CdHg3I8 in P-42m was studied in PBEsol+D3(BJ), where its hole effective mass (harmonic mean over directions) equals 0.531 mₑ.
Within GW (G0W0 from PBE), CaCd2P2 in P-3m1 (+1.6% uniaxial strain along [11-20]) is found to have a computed minimum vertical band gap of 1.349 eV. In experiments on unstrained CaCd2P2 (P-3m1), the band gap is 1.58 eV (powder, photoluminescence).
Within DFT-PBE, MoTaAs3 in C2/m (+1% uniaxial strain along [100]) is found to have a volume of 18 Å³/atom.
aluminium arsenate (AlAsO4) in I-4 was studied in DFT-PBE, where its volume equals 17 Å³/atom. Experimentally, AlAsO4 (P3121) has a volume of 13.68 Å³/atom (diffraction).
Within DFT (LDA), SnZnO2 in P4mm (remark: doubtful: it includes the strain energy of another functional's geometry) is found to have an E_f of -1.4 eV atom⁻¹.
Within PBE+D3(BJ), BiSbSe2Te in P2/m is found to have a volume of 29 Å³/atom.
Within DFT-PBEsol, TiSiC2 in P3m1 is found to have a unit-cell parameter a of 3.246 Å, a lattice constant c of 5.053 Å, a crystal density of 3.600 g/cm3, a mean nearest-neighbour distance of 1.915 Å, a minimum distance from C to its nearest neighbors of 1.883 Å and a longest C bond length in the first coordination shell of 2.112 Å.
SrMgPt6O8 in Pm-3 was studied in MACE-MPA-0 (machine-learned potential), where its volume equals 12 Å³/atom.